Computed values

HSE12 gives rocksalt ZnO a calculated largest energy gap near the Fermi level of 3.303 eV and a calculated energy gap between occupied and unoccupied states of 3.303 eV. In the lab, ZnO (phase not stated) shows a band gap of 3.37 eV (intrinsic ZnO).
HSE06+D3(BJ) predicts that NbS3-I [P-1] has a calculated largest energy gap near the Fermi level of 0.987 eV and a calculated energy gap between occupied and unoccupied states of 0.987 eV. When it is measured, the band gap is 1.0 eV (photoconduction edge).
HSE06 gives Mg1 Sn1 Te4 Tl2 [I-42m, No. 121] a calculated largest energy gap near the Fermi level of 1.117 eV and a calculated energy gap between occupied and unoccupied states of 1.117 eV.
DD-PBE0 predicts that MgZn5S4Se2 [P3m1] has a calculated largest energy gap near the Fermi level of 2.861 eV and a calculated energy gap between occupied and unoccupied states of 2.861 eV.